We ran PBEsol on BaIn2Ir4Sn4 (I-42m, tetragonal) and found that its formation energy per atom is -0.4 eV atom⁻¹.
When bulk SiSbTe3 (R-3) is measured, the band gap is 0.6 eV (powder, optical absorption edge). We ran HSE12s on a 2D form of SiSbTe3 (R-3, rhombohedral) (1L) and found that its calculated Eg^dir is 1.827 eV.
We ran r²SCAN+SOC on Sc4Ir2PdZn (R-3m, rhombohedral) and found that its DOS within ~0.4 eV of EF is 0.502 states/eV per atom.
When the (11-20) surface of Y5CN4 (R-3m) (6.9 Å film) is calculated with HISS, the ionization potential is 3.2 eV.
We ran MS0 on the Ti2HgBr4(010) surface (C2/m, monoclinic) (5.2 Å slab) (remark: doubtful: it includes the strain energy of another functional's geometry) and found that its γ_surf is 0.2 J/m^2.
We ran PBEsol on Pb3SeTe2 (Pmmn, orthorhombic) and found that its atomic volume is 32 Å3/atom.
We ran SevenNet-0 (machine-learned potential) on Ge substituting for Al (site 1 of 2) in GaAl4As3Sb2 (I-4m2) (1 in 20) and found that its substitutional energy is 0.8 eV.
We ran LDA on the (10-10) surface of FeCo3Ni8 (P-31m) (7.4 Å film) and found that its magnetic moment per atom is 1.1 μB/atom.
We ran PET-OMat-S (machine-learned potential) on the TaRuRhGe(100) surface (I-4m2, tetragonal) (6.0 Å slab) and found that its γ_surf is 2.1 J/m^2.
When Mn3Zn2Ga2 (C2/m) is calculated with PBEsol, the DOS within ~0.4 eV of EF is 0.708 states/eV per atom, the spin polarisation near the Fermi level is -19.62 % and the highest spin magnetic moment among all atomic sites is 2.808 Bohr magnetons.
When the neutral Vac(La) defect (site 1 of 2) in La2YLuO6 (R3, rhombohedral) (30-atom simulation cell) is calculated with BLYP, the cell spin magnetic moment is 2.994 Bohr magnetons and the highest spin magnetic moment among all atomic sites is 0.437 Bohr magnetons.
When the Fe2Pd8Au(001) surface (C2/m, monoclinic) (11.8 Å slab) is calculated with r2SCAN, the γ_surf is 1.9 J/m^2.
When the Mg2LaZn2Sn2(11-20) surface (R-3m, rhombohedral) (7.0 Å slab) is calculated with r2SCAN, the work function is 3.7 eV.
When Hf3Zr2N4 (C2/m, monoclinic) is calculated with r2SCAN, the cell parameter a is 10.62 Å, the b-axis length is 3.205 Å, the unit-cell edge length c is 7.938 Å, the density is 10.89 g/cc, the mean nearest-neighbour (NN) spacing is 2.231 Å and the β (conventional cell) is 119.2 °.
When the (100) surface of AuAg2In (I4/mmm) (8.2 Å film) is calculated with TM (remark: doubtful: it includes the strain energy of another functional's geometry), the γ_surf is 1.3 J/m^2.
When Ba2Cu3BiO6 (P4/mmm, tetragonal) is calculated with MACE-MPA-0 (machine-learned potential), the frequency of the lowest Γ-point optical mode (negative values denote imaginary frequencies) is 41.93 1/cm.
When CdHgZn2Te4 (Cm, monoclinic) is calculated with PBEsol (remark: without LO-TO splitting), the highest-frequency Γ mode without LO–TO splitting is 177 1/cm.
When Ta6FeRu (C2/m, monoclinic) is calculated with optPBE-vdW, the calculated energy band gap is 0.0 eV.
When InGaAl4As6 (Cm, monoclinic) is calculated with PET-OMAD-S (machine-learned potential), the Hill shear modulus is 33.63 GPa, the Young's modulus (Voigt–Reuss–Hill average) is 85.75 GPa, the highest Γ-point phonon frequency of the simulation cell is 361.2 1/cm, the VRH Poisson's ratio is 0.275, the calculated Vickers hardness (empirical relation) is 5.078 GPa and the longitudinal sound speed in the polycrystalline material is 5.001 km s⁻¹.
When the Zr3Ir2PdAl3(10-10) surface (P-62m, hexagonal) (6.2 Å slab) is calculated with r²SCAN+SOC (remark: doubtful: it includes the strain energy of another functional's geometry), the γ_surf is 2.3 J/m^2.
We ran PBEsol+D3 on the neutral In(Ga) defect (site 1 of 2) in InGa2P3 (R3, rhombohedral) (24-atom host supercell, chemical potentials taken from the elemental phases) (remark: doubtful: it includes the strain energy of another functional's geometry) and found that its energy of formation is 0.6 eV.
We ran PBEsol on the neutral Vac(Pd) defect (site 5 of 5) in CaLa3Pd12 (P4/mmm, tetragonal) (32-atom host supercell, chemical potentials taken from the elemental phases) and found that its energy of formation is 1.2 eV.
When the Sn(Zn) defect in wolframite-type ZnWO4 (sublattice concentration 1/4) is calculated with HSE06, the cell parameter a is 4.821 Å, the b-axis length is 5.884 Å, the unit-cell edge length c is 4.991 Å, the ⟨dNN⟩ (dopant site, 6-fold coordination) is 2.346 Å and the change in average atomic volume is 6.822 %.
We ran r²SCAN+D3(BJ) on a neutral O vacancy (4-fold site) in VNbO4 (P-6m2) (24-atom cell) and found that its DOS within ~0.4 eV of EF is 0.471 states/eV per atom, its spin polarisation near the Fermi level is 19.78 %, its cell spin magnetic moment is 3.626 Bohr magnetons and its highest spin magnetic moment among all atomic sites is 1.263 Bohr magnetons.
We ran PBEsol on Zr5TiC6 (C2/m) and found that its atomic volume is 12 Å3/atom.
When the neutral Vac(Be) defect in NaBe4As3 (P4/mmm, tetragonal) (64-atom host supercell, chemical potentials taken from the elemental phases) is calculated with r2SCAN, the energy of formation is 1.0 eV.
When the neutral Li(i) defect in RbCuCl3 (C2/c, monoclinic) (40-atom simulation cell) is calculated with HSE06, the calculated largest spacing between adjacent energy levels near the Fermi level is 2.572 eV, the calculated ε(lowest unoccupied) − ε(highest occupied) is 0.646 eV, the cell spin magnetic moment is 7 Bohr magnetons and the highest spin magnetic moment among all atomic sites is 0.657 Bohr magnetons.
When the CsSrSbBr6(11-20) surface (P312, trigonal) (11.4 Å slab) is calculated with HSE06 (remark: doubtful: the cells may differ in a second way, such as a distortion that only some of them made, so their differences needn't come from the stated change), the calculated energy band gap is 3.6 eV.
When a sheet of Ga6Te5Se (Cm) (2 layers) is calculated with HSE06+D3, the mean nearest-neighbour (NN) spacing is 2.532 Å, the vertical height h between the lowest and highest atoms is 12.85 Å and the average interlayer spacing is 7.605 Å.
We ran r2SCAN on the La2IrAg(11-20) surface (R-3m, rhombohedral) (6.3 Å slab) and found that its DOS within ~0.2 eV of EF is 0.665 states/eV per atom.
We ran optB88-vdW on the (110) surface of HfTiGe4 (C2/m) (8.9 Å film) and found that its work function is 4.3 eV.
When YPdGe2 (P2_1/m, monoclinic) is calculated with N12, the DOS within ~0.4 eV of EF is 0.385 states/eV per atom.